DFT-PBEsol gives PtAg5 [Cmmm] a Debye temperature derived from elastic moduli of 246.5 K.
PBEsol+DMFT predicts that La2PdZnAs2O2 [P-4m2] (+1.6% uniaxial strain along [100], other dimensions held) has a calculated band gap of 0.00 eV.
hybrid DFT (HSE06) predicts that GdY3O4F4 [Cm] has a maximum site-projected spin moment of 6.933 μ_B and a GdOF–YOF mixing energy (R-3m endmembers as reference) of 1.742 meV atom⁻¹.
DFT-PBEsol predicts that RhPt [P4/mmm] has a ρ × λ parallel to the c axis of 3.098 10⁻¹⁶ Ω m².
DFT (r2SCAN) predicts that Ga3AlPAs3 [R3m] (cell parameters taken from In3AlPAs3) (remark: without LO-TO splitting) has a highest Γ-point phonon frequency of 318 1/cm.
DD-RSH-CAM gives Mg3HgTe4 [P-43m] (uniaxial strain ∥ [001]: -1.5%) a calculated direct band gap of 2.291 eV.
TASK predicts that Tl3BiSe3 [R3m] has a conduction-band effective mass of 0.62 m_0.
PET-OMat-S (machine-learned potential) predicts that WCo [Pmma] has a lowest optical phonon frequency at Γ (imaginary shown as negative) of 38.44 1/cm.
HSEsol gives TaB [Cmcm] (remark: without LO-TO splitting) a highest Γ-point phonon frequency of 619 1/cm.
DFT (r2SCAN) gives RbLaSeTe [R3m] a crystallographic density Dx of 4.749 g/cm^3, a mean nearest-neighbor separation of 3.227 Å, an a of 4.594 Å, a lattice parameter c of 24.73 Å and an avg. NN distance at the Rb site (6 neighbors) of 3.598 Å.
DFT (r2SCAN) predicts that Ca2IrGaN [P4/mmm] has a mean atomic volume of 19.1 Å^3/atom.
OFR2 gives Pd2AuSn2 [C2/m] a D(E) averaged from about 0.4 eV below to about 0.4 eV above EF of 0.306 states/eV per atom.
DFT-PBEsol predicts that K3Ag3P2 [R-3m] (remark: doubtful) has a static dielectric constant of 13.9.
DFT (r2SCAN) gives LaPtGe3 [I4mm] a mean atomic volume of 20.3 Å^3/atom.
DFT (r2SCAN) predicts that Au2AlGaS4 [I-4] has a crystallographic density Dx of 6.123 g/cm^3, a mean nearest-neighbor separation of 2.331 Å, an a of 5.638 Å, a lattice parameter c of 10.56 Å and an avg. NN distance at the Au site (4 neighbors) of 2.514 Å.
HISS gives Na2CoSnO4 [P2/m] a calculated band gap of 4.05 eV.
r²SCAN+rVV10 gives VPtGa [P63/mmc] (remark: not the ground state; doubtful) a heat of formation of -0.51 eV per atom.
BLYP gives RuPSe [P21/c] (under biaxial strain of +0.75% in the (001) plane) an E_strain of 1.955 meV atom⁻¹ and a mean in-plane stress σ∥ (positive = tensile) of 2.249 GPa.
DFT (LDA) predicts that Mo3Cu [Pm-3n] (remark: doubtful: it includes the strain energy of another functional's geometry) has a heat of formation of 0.13 eV per atom.
DFT (LDA) gives Sr2ZnAgP2 [P-6m2] (remark: doubtful: it includes the strain energy of another functional's geometry) a heat of formation of -0.73 eV per atom.
hybrid DFT (HSE06) predicts that GaAl4N5 [Immm] (+3% [010] uniaxial strain, lateral dimensions fixed) has a calculated direct band gap of 4.821 eV.
GFN1-xTB (tight binding) gives MoPt8 [I4/mmm] a bulk elastic modulus of 171 GPa.
DFT (r2SCAN) gives Ca2CdSi [Fm-3m] a heat of formation of -0.40 eV per atom.
optB88-vdW predicts that PbZnTe2 [Cm] has a mean atomic volume of 34.6 Å^3/atom.
r²SCAN-L predicts that rocksalt ScS (uniaxial strain ∥ [110]: +3.6%) has a D(E) averaged from about 0.2 eV below to about 0.2 eV above EF of 0.543 states/eV per atom, an average Fermi velocity of 6.865 10⁵ m/s, an E_strain of 8.259 meV atom⁻¹ and a longitudinal stress in uniaxial tension (+) or compression (−) of 4.141 GPa.
DFT (r2SCAN) gives beta-Y2NCl3 [C2/m] an average electronic part of the relative permittivity of 3.705 and a zero-frequency electronic refractive index (directional average) of 1.925.
DFT-PBEsol gives In2Al3P3As2 [R3m] (cell parameters taken from In2Ga3P3As2) a calculated band gap of 0.80 eV.
GFN1-xTB (tight binding) predicts that GaAl2BP4 [R3m] (under biaxial strain of +1.2% in the (0001) plane) has a mean atomic volume of 19.7 Å^3/atom.
Measurements on unstrained AlN (P63mc) find a volume of 10.43 Å³/atom (diffraction). DFT (r2SCAN) predicts that AlN [Fm-3m] (+1.6% uniaxial strain along [111]) has a mean atomic volume of 8.3 Å^3/atom.
HISS predicts that Co2Al2GaSi [Imma] (remark: doubtful: the run may have ended in a false, metastable or unconverged electronic or spin state) has a net magnetization of 0.01 μB per atom.
HSE06+D3 predicts that B2BrI5 [Pm] has a shortest Br–neighbor distance in the first coordination shell of 1.895 Å and a distance from Br to its farthest first-shell neighbor of 1.895 Å.
PET-OMAD-S (machine-learned potential) predicts that ScTiW4 [F-43m] has a mean atomic volume of 17.4 Å^3/atom.